MnPt3B [Pm-3m, cubic] by r2SCAN → density ρ 14.83 g cm⁻³, signed distance to the hull of all other phases (positive above) 177 meV atom⁻¹, atomization energy per atom 5.60 eV atom⁻¹, DOS(EF) 0.77 per eV per atom
VMnGa8 [Pm-3m, cubic] by r2SCAN → atomic volume 18 Å^3/atom
BiIn24Al7N32 [P1, triclinic] by r²SCANh → theoretical band gap with SOC 1.04 eV, density ρ 6.53 g cm⁻³, signed distance to the hull of all other phases (positive above) 91 meV atom⁻¹
GePN3 [P21], (100) surface by band alignment in G0W0 (on r²SCAN's bands) (remark: about 1.4 eV less on a face of like energy) → G₀W₀ ionization energy (IE) of the lowest-energy facet 9.73 eV, EA (G0W0) 3.68 eV
gamma-CuBr [F-43m] by HSE06 → theoretical band-gap energy 2.2 eV; vs observed: band gap 3.08 eV (γ, cubic, direct, at low temperature)
ZrRuSi [P-62m, hexagonal], (10-11) face by r2SCAN → surface formation energy 2.4 J m⁻²
Cr47C48S [P-62m, hexagonal] by PBEsol → formation energy per atom -0.1 eV atom⁻¹
Dy11S16 [P21212, orthorhombic], (010) face by the study of a molecule's splitting in DFT (r²SCAN, on a path from the gas that only a learned potential relaxed) (remark: on (010)) → kinetic barrier to dissociative adsorption of H2 gas with the r2SCAN meta-GGA 0 eV
K3NaFe2O8 [P-3m1, trigonal] by r²SCAN+U → site magnetic moment (max.) 1.41 μ_B, magnetization 0.00 T, E(lowest non-FM order) − E(FM) -2 meV per magnetic atom
Ba(ClO3)2·H2O [C2/c, monoclinic] by r²SCAN+rVV10 → magnetic moment per atom 0.0 μB per atom
La3SmFe4O12 [Pm, monoclinic] by r²SCAN+U → compression modulus 179 GPa
InNbO4 [C2/m], (001) surface by the study of adsorption in HSE06 (starting from r²SCAN's structures) → E_ads of OH (HSE06) 2.37 eV
La2Rh2In [P4/mbm, tetragonal] by r²SCAN+rVV10 → density ρ 8.64 g cm⁻³, signed distance to the hull of all other phases (positive above) 34 meV atom⁻¹, atomization energy per atom 5.32 eV atom⁻¹, DOS(EF) 0.57 per eV per atom
InWO4 [P-3m1] by r2SCAN → compression modulus 38 GPa
beta-nickelous oxalate by r²SCAN+U → formation energy per atom -1.3 eV atom⁻¹; vs observed: formation enthalpy -857.1 kJ/mol (National Bureau of Standards tables' recommended value)
BaAg2SiS4 [I-42m] by the study of doping limits (r²SCAN, against HSE06's band edges) → n-type dopability limit below the conduction-band minimum (CBM) 1.28 eV